First-principles data

We ran DFT (PBEsol) on the (101) surface of Sr4CaZn (space group P4/mmm) (11.5 Å film) and found that its computed bandgap energy is 0.00 eV.
We ran hybrid DFT (HSE06) on the (100) surface of Ta5Mo2 (space group I4/mmm) (6.4 Å film) and found that its computed bandgap energy is 0.00 eV.
We ran r2SCAN+SOC on Pt8AgAu (space group P2/m) and found that its computed bandgap energy is 0.00 eV.
In experiments on bulk Sr3Al2O6 (Pa-3), the band gap is 6.3 eV. We ran DFT (PBEsol) on the (101) surface plane of Sr₃Al₂O₆ (tristrontium aluminate) (space group I4/mmm) (3.7 Å thick film) and found that its computed bandgap energy is 2.71 eV.
When bulk AgGaTe2 (chalcopyrite, I-42d) is measured, the band gap is 1.31 eV (300 K, direct). We ran HISS on the (010) surface of AgGaTe2 (space group P21/c) (4.1 Å film) and found that its computed bandgap energy is 2.93 eV.
We ran HSEsol on Sc₂Pd₂Ge₃ (space group Cmcm) and found that its computed bandgap energy is 0.00 eV.
We ran hybrid DFT (HSE06) on the (100) surface of Ba2Y2Bi2S (space group I4/mmm) (12.9 Å film) and found that its computed bandgap energy is 0.00 eV.
When the (010) surface of Zr2AlSi2 (space group C2/c) (5.2 Å film) is calculated with hybrid DFT (HSE06), the computed bandgap energy is 0.00 eV.
We ran DFT (r2SCAN) on the (100) surface plane of BaMg₂AgGa (space group I4mm) (9.3 Å thick film) and found that its computed bandgap energy is 0.00 eV.
When a (010)-oriented slab of NaGaO₂ (sodium gallate) (ca. 7 Å thick, outermost sodium exchanged for copper) is calculated with hybrid DFT (HSE06), the computed bandgap energy is 3.22 eV.
When Cs₂CaMgBi₂ (space group P4̄m2) is calculated with MS1, the computed bandgap energy is 0.88 eV.
We ran r2SCAN+SOC on the (112̄0) surface plane of Ba₂MgAu (space group R3m) (4.7 Å thick film) and found that its computed bandgap energy is 0.00 eV.
When K₂HOBr (space group P2₁/m) is calculated with r2SCAN+D3(BJ)-ATM, the computed bandgap energy is 4.36 eV.
We ran DFT (PBEsol) on the (100) surface plane of SrAu₂Zn₂ (space group P4/nmm) (6.8 Å thick film) and found that its computed bandgap energy is 0.00 eV.
When the (001) surface plane of CsBF₄ (cesium tetrafluoroborate) (space group Pnma) (11.5 Å thick film) is calculated with DFT (LDA), the computed bandgap energy is 7.14 eV.
When the (010) surface of SrCuMnTe3 (space group P21/m) (4.1 Å film) is calculated with DFT (r2SCAN) (remark: doubtful: the gap is so narrow that the bands may be crossed or inverted), the computed bandgap energy is 0.14 eV.
We ran GW (G0W0@PBE) on SnSiGe2C4 (space group I212121) and found that its computed bandgap energy is 1.99 eV.
We ran optB88-vdW on the (010) surface plane of ScWN₃ (space group P2₁/m) (6.9 Å thick film) and found that its computed bandgap energy is 1.28 eV.
When the (112̄0) surface plane of BaIr₂PdGa₄ (space group R3̄m) (10.6 Å thick film) is calculated with hybrid DFT (HSE06), the computed bandgap energy is 0.00 eV.
We ran DFT (LDA) on the (101) surface of Hg2SiS4 (space group I-42m) (15.1 Å film) and found that its computed bandgap energy is 1.33 eV.
We ran HSEsol on the (100) surface plane of ordered TiTa₀.₅Nb₀.₅N₂ (space group I4/mmm) (6.5 Å thick film) and found that its computed bandgap energy is 0.00 eV.
We ran HISS on the (11-20) surface of OsTlO3 (space group R-3) (10.9 Å film) (remark: doubtful: the gap is so narrow that the bands may be crossed or inverted) and found that its computed bandgap energy is 0.12 eV.
When the (112̄0) surface plane of RbGaSbH (space group P3m1) (10.9 Å thick film) is calculated with DFT (PBEsol), the computed bandgap energy is 1.44 eV.
When the (100) surface plane of Rb₂AgNbS₄ (space group Fddd) (5.8 Å thick film) is calculated with HSE12, the computed bandgap energy is 1.31 eV.
When the (100) surface plane of MgTi₂Ga₂ (space group P4/mbm) (6.9 Å thick film) is calculated with DFT (r2SCAN), the computed bandgap energy is 0.00 eV.
We ran DFT (PBEsol) on TaPt₂ (space group I4/mmm) and found that its computed bandgap energy is 0.00 eV.
Experiment gives CdSiP2 (I-42d) a band gap of 2.2 eV. When CdSiP2 (space group I-42d) is calculated with r2SCAN+D4, the computed bandgap energy is 1.61 eV.
We ran HSE03 on the (100) surface plane of Rh₄Ni₃Ge (space group I4/mmm) (7.6 Å thick film) and found that its computed bandgap energy is 0.00 eV.
When an ultrathin sheet of CoCrS₂Br₂ (space group P2₁/m) (number of layers: 2) is calculated with r2SCAN+rVV10, the computed bandgap energy is 0.52 eV.
We ran hybrid DFT (HSE06) on the (101̄0) surface plane of Ti₂V₄W₃ (space group P3̄m1) (11.3 Å thick film) and found that its computed bandgap energy is 0.00 eV.
We ran HSE03 on the (110) surface of CaZrIr2 (space group P4/mmm) (4.5 Å film) and found that its computed bandgap energy is 0.00 eV.
We ran mBEEF on CaNi₂Cu₄ (space group I4/mmm) and found that its computed bandgap energy is 0.00 eV.